Al5 Mo1 (P6₃22, #182) by r2SCAN → mean atomic volume 15.1 Å³/atom [measured: volume 15.43 Å³/atom (diffraction)]
Cl1 H1 Na2 (P4/mmm, #123) by LDA → mean atomic volume 18.2 Å³/atom
Ge4 Hf2 Nb1 Ni4 (Immm, #71) by SOGGA11 → average DOS within approximately ±0.4 eV of the Fermi level 0.506 states/eV per atom
Ge1 Hf1 Ni1 (P6̄2m, #189) by r2SCAN → average DOS within approximately ±0.2 eV of the Fermi level 0.415 states/eV per atom, total energy with respect to the Pnma structure 56.85 meV per atom
Mg3P2 (C2/m), -2.4% biaxial strain in the (001) plane by DD-PBE0 → computed bandgap energy 1.91 eV [measured: unstrained Mg3P2 (Ia-3): band gap 1.6 eV (approximate value)]
MgCdZn2O4 (Pm) by WC → electron band mass 0.17 m_0
ordered GaTe₀.₅Se₀.₅ (Ima2, #46), -1.5% biaxial strain parallel to (001) by rMS-RPBEl → average in-plane stress (σxx + σyy)/2 (tensile > 0) -0.810 GPa
Au1 Ba2 O6 Y1 (Fm3̄m, #225) by r2SCAN → mean atomic volume 14.8 Å³/atom
CsK2AsO4 (I-42m) by HSE06+BSE → ground-state direct-exciton binding energy 1.201 eV, n at 589 nm including e–h interaction 1.725
La2 Nb2 O9 Si1 (C2/m, #12) by r2SCAN → ⟨d⟩ from the Nb site to its 6 NNs 2.080 Å
Nb1 O5 Ta1 (P4/nmm, #129) by PBEsol → bulk elastic modulus 119 GPa
Al2 Cu1 Ni3 (P3m1, #156), -2.4% biaxial strain parallel to (112̄0) by HISS → mean atomic volume 11.6 Å³/atom
Li2 S1 Se3 Ta2 (P3m1, #156) by PET-OMAD-S (machine-learned potential) → bulk elastic modulus 74 GPa
Cu3 Ir1 Sc4 (P4/mmm, #123) by r2SCAN → mean atomic volume 16.8 Å³/atom
Bi1 Sb1 U1 (P4/nmm, #129), +3.6% biaxial strain in (100), no Poisson relaxation by PBEsol → magnetic moment per atom 0.67 Bohr magnetons per atom
As1 Cu2 K4 Sb1 (Amm2, #38), -1% [100] uniaxial strain by LDA → computed direct band gap 1.069 eV